Computed values

Compound  Space group  System  measured  Functional  Volume [Å³ per atom]
neodymium oxyselenide  #164  biaxial ε∥ = -2%, (0001) plane  unstrained Nd2O2Se (P-3m1): volume 19.12 Å³/atom (diffraction)  PET-OMat-S (machine-learned potential)  19.3